DFT results

Calculations on the (001) facet of epsilon-FeSi-type NiSi (6.8 Å film) with MACE-MPA-0 (machine-learned potential) yield a γ_surf of 1.25 J/m^2. Calculations on the (110) facet of TiCrN2 (P4/mmm) (6.3 Å film) with DFT (PBE) yield a net magnetic moment μ of 0.72 μB/atom. Calculations on Th2S3-type Ti2O3 with DFT-LDA (remark: doubtful: it includes the strain energy of another functional's geometry) yield a heat of formation of -3.31 eV per atom. Experiment gives Ti2O3 (R-3c) a formation enthalpy of -1521.6 kJ/mol (298 K). Calculations on the (11-20) surface of hexagonal-diamond Ge (P63/mmc) (6.0 Å film, hydrogen-capped) with PBE+rVV10L yield an ionization potential (IP) of 4.97 eV. Calculations on TlAlBr4 (C2/m) with vdW-DF-cx yield an electron effective mass of 0.79 m₀. With DFT (PBEsol), we obtain for rock-salt TiN (Fm-3m) a V/N of 9.3 Å3/atom. Experiment gives it a volume of 9.49 Å³/atom (diffraction). With PBE+D3(BJ), we obtain for a 2D sheet of SnSiS2Te2 (Pm) (1 layer) a ⟨d_NN⟩ of 2.504 Å, a vertical distance between the top and bottom atoms of 3.227 Å, a length of lattice vector a of 3.598 Å and a lattice parameter b of 6.525 Å. Calculations on NbVO4 (I4_1md) with r2SCAN meta-GGA (remark: doubtful: it includes the strain energy of another functional's geometry) yield a heat of formation of -2.81 eV per atom.